Simulation summary

- Ru₉O₁₀ (P1̄, No. 2): r2SCAN volume 11.0 Å³ per atom
- Li2MnSiO4 (Pmn21): PBE+U volume 10.9 Å³ per atom; vs experimental value: volume = 10.52 Å³/atom (295 K, diffraction)
- Sr4CaZn (P4/mmm): PET-MAD-S 1.6 (machine-learned potential) volume 44.4 Å³ per atom
- As₂Se₃ (C2/m, No. 12), P = 4.5 GPa: HSE06+D3 volume 21.2 Å³ per atom; vs experimental value: As2Se3 (C2/m) at ambient pressure: volume = 23.13 Å³/atom (diffraction)
- Ba₂Pt₄GeSb₃ (P4̄m2, No. 115): MACE-MPA-0 (machine-learned potential) volume 23.9 Å³ per atom
- PtCuAl (Imma, No. 74): PBEsol volume 13.3 Å³ per atom
- Y₆Ag₄AlGa (C2/m, No. 12), +1.6% (010) biaxial strain: PBEsol volume 23.3 Å³ per atom
- Ag₂InSeS₂ (Cc, No. 9), +1% (001) biaxial strain: MACE-MPA-0 (machine-learned potential) volume 26.1 Å³ per atom
- D019 MoIr₃: PBEsol volume 14.2 Å³ per atom; vs experimental value: volume = 14.29 Å³/atom (diffraction)
- PbFe2Cl6 (P-31m): r2SCAN volume 24.5 Å³ per atom
- RuAg6Pd2 (Immm): PBEsol volume 15.8 Å³ per atom
- AgNbO₃ (C2/m, No. 12): SevenNet-l3i5 (machine-learned potential) volume 15.4 Å³ per atom; vs experimental value: AgNbO3 (Pbcm): volume = 12.15 Å³/atom (292 K, diffraction)
- NaZnSeH (R3̄m, No. 166): r2SCAN volume 18.2 Å³ per atom
- KInSe2 (I-42d): TM volume 31.0 Å³ per atom; vs experimental value: KInSe2 (C2/c): volume = 31.17 Å³/atom (diffraction)
- Ga₂Al₄P₅As (Cm, No. 8), +2% (001) biaxial strain: PBEsol volume 21.2 Å³ per atom
- CClN (R3m, No. 160): rVV10 volume 19.1 Å³ per atom; vs experimental value: CClN (Pmmn): volume = 21.63 Å³/atom (diffraction)